Calculated properties

Task: estimate the vdW-DF2 result for rhombohedral tantalum selenide TaSe2 [R-3m, #166] (+2.4% uniaxial strain along [1-100], other dimensions held).
Answer: calculated band gap 0.00 eV
Experiment gives unstrained TaSe2 (P63/mmc) a band gap of 0 eV (a metal, no gap).

Q: What does optB88-vdW give for B2 PdAl [Pm-3m] (+1.6% biaxial strain in the (001) plane)?
A: The density of states within about 0.2 eV of the Fermi level is 0.326 states/eV per atom and the mean Fermi velocity is 10.37 10⁵ m/s.

Q: What does r²SCAN+rVV10 give for triclinic PtPdSe2O6 [P-1, #2] (-3% uniaxial strain along [001], other dimensions held)?
A: The mean distance to the nearest neighbour is 1.786 Å, the shortest distance from Pd to its first shell of neighbours is 2.013 Å and the longest distance from Pd to its first shell of neighbours is 2.014 Å.

Task: estimate the GGA-PBEsol result for Sn2Hg2SSeTe2 [R3m].
Answer: volume 26.0 Å³ per atom

Task: estimate the r²SCAN result for orthorhombic Sn4CuLiNbHf [Pmm2, #25].
Answer: reflectance at 589 nm 56.46 %, refractive index at 589 nm 3.611, extinction coefficient at 589 nm 3.451, refractive index at 193 nm 1.201 and extinction coefficient at 193 nm 2.717

Q: What does DFT-LDA give for MnFeGe2 [P4/mmm] (on the lattice of MnFeSi2)?
A: The density of states within about 0.2 eV of the Fermi level is 0.849 states/eV per atom, the mean Fermi velocity is 3.027 10⁵ m/s, the spin polarisation near the Fermi level is -10.71 % and the largest spin moment on one atom is 0.212 μB.

Task: estimate the B3LYP result for CaOF [C2/m] (+3.6% biaxial strain in the (001) plane).
Answer: calculated band gap 6.00 eV

Task: estimate the GGA-PBEsol result for cubic ordered Sr0.25Ca0.75Po [Pm-3m, #221] (+1% biaxial strain in the (110) plane).
Answer: hole mass (harmonic mean over directions) 0.222 m_e, median energy of the optical transitions 4.119 eV, energy relative to the unstrained cell 1.317 meV/atom and mean in-plane stress, positive in tension 0.654 GPa

Task: estimate the HSE06+D3 result for monoclinic Sn2ZrS4Se2 [Cm, #8] (+2.4% uniaxial strain along [010]).
Answer: mean electron effective mass 0.68 electron masses

Q: What does r²SCAN+D3(BJ) give for monoclinic C5H8NO3PS [P21/c, #14] (at 1.5 GPa)?
A: The volume is 9.3 Å³ per atom.
As measured, C5H8NO3PS (P21/c) at ambient pressure has a volume of 10.47 Å³/atom (180 K, diffraction).

Q: What does GGA-PBEsol give for cubic TiIrCoCu intermetallic [F-43m, #216]?
A: The elastic constant C12 is 216.3 GPa, the elastic constant C44 is 115.5 GPa, the largest spin moment on one atom is 0.458 μB and the Poisson's ratio (Hill average) is 0.400.

Task: estimate the GGA-PBEsol result for cubic BiSnCaBaO6 [F-43m, #216] (at 6 GPa).
Answer: volume 14.3 Å³ per atom